{"formula": "L10 NiFe", "sg": "P4/mmm, no. 123", "case": "biaxially strained by +1% in the (001) plane", "xc": "r²SCAN", "net magnetic moment μ [μB/atom]": 1.77, "experiment": "unstrained Fe0.5Ni0.5 (alloy, Fm-3m): saturation moment per atom = 1.65 μB (magnetisation)"}
{"formula": "A7 antimony", "case": "under biaxial strain of -3% in the (10-10) plane, other dimensions fixed", "xc": "vdW-DF-C09", "remark": "doubtful", "density of states N(E) averaged over approximately EF ± 0.2 eV [states/eV per atom]": 0.110}
{"formula": "Ga3Al2N5", "sg": "I-4m2, no. 119", "case": "under uniaxial strain of -1% in the [100] direction", "xc": "PBE", "cell volume per atom [Å^3/atom]": 11.3}
{"formula": "IrCu3Al8", "sg": "C222, no. 21", "case": "biaxially strained by +1.5% in the (010) plane", "xc": "r²SCAN", "lattice constant a [Å]": 4.933, "b lattice parameter [Å]": 8.366, "c-axis lattice parameter [Å]": 8.736, "theoretical density [g/cm^3]": 5.515, "average distance from each atom to its closest neighbor [Å]": 2.538, "minimum distance from Ir to its nearest neighbors [Å]": 2.467}
{"formula": "InGaAl2Sb4", "sg": "Pmm2, no. 25", "xc": "PET-OMAD-S (machine-learned potential)", "cell volume per atom [Å^3/atom]": 30.2}
{"formula": "InAlPSb", "sg": "R3m, no. 160", "xc": "PBE", "theoretical density [g/cm^3]": 4.365, "average distance from each atom to its closest neighbor [Å]": 2.585, "lattice constant a [Å]": 4.264, "c-axis lattice parameter [Å]": 21.35, "Al-site bond length averaged over the 4 nearest neighbours [Å]": 2.576}
{"formula": "AlB3N3P", "sg": "Pmm2", "xc": "r2SCAN+D3(BJ)", "lattice constant a [Å]": 2.790, "b lattice parameter [Å]": 6.509, "c-axis lattice parameter [Å]": 5.006, "theoretical density [g/cm^3]": 2.418, "average distance from each atom to its closest neighbor [Å]": 1.542}
{"formula": "tin (Sn)", "sg": "Pm-3m, no. 221", "xc": "SCAN", "cell volume per atom [Å^3/atom]": 28.4, "experiment": "Sn (I41/amd): volume = 27.06 Å³/atom (298 K, diffraction)"}
{"formula": "AlIn2GaO6", "sg": "P-6m2, no. 187", "xc": "PBE", "theoretical density [g/cm^3]": 6.041, "average distance from each atom to its closest neighbor [Å]": 1.984, "lattice constant a [Å]": 3.327, "c-axis lattice parameter [Å]": 12.11, "Al-site bond length averaged over the 5 nearest neighbours [Å]": 1.908}
{"formula": "MgCo6Ge3Si3", "sg": "P-6m2", "case": "+2.4% biaxial strain in the (0001) plane", "xc": "PET-OMat-S (machine-learned potential)", "cell volume per atom [Å^3/atom]": 13.0}
{"formula": "Al3P2As", "sg": "P3m1, no. 156", "case": "under biaxial strain of -2.4% in the (0001) plane, other dimensions fixed", "xc": "r²SCAN", "calculated band gap [eV]": 1.49}
{"formula": "HfTiN2", "sg": "P3m1, no. 156", "case": "under uniaxial strain of -0.5% in the [1-100] direction", "xc": "PBEsol", "density of states N(E) averaged over approximately EF ± 0.4 eV [states/eV per atom]": 0.346, "energy relative to the unstrained structure [meV per atom]": 0.380, "uniaxial normal stress (compression negative) [GPa]": -2.114}
{"formula": "TaCr7Co4As12", "sg": "Pm, no. 6", "xc": "PBE", "lattice constant a [Å]": 5.571, "b lattice parameter [Å]": 3.501, "c-axis lattice parameter [Å]": 18.45, "∠(a, c) of the conventional cell [°]": 90.00}
{"formula": "PZT 50/50 (Pb2ZrTiO6)", "sg": "Amm2, no. 38", "case": "under biaxial strain of -2.25% in the (001) plane, other dimensions fixed", "xc": "PBE+U", "calculated lowest direct bandgap [eV]": 2.248}
{"formula": "NaNbS3", "sg": "R3c, no. 161", "xc": "PBEsol", "conduction-band effective mass [mₑ]": 0.39}
{"formula": "NaLaZr2O6", "sg": "Imm2", "xc": "r²SCAN", "cell volume per atom [Å^3/atom]": 13.5}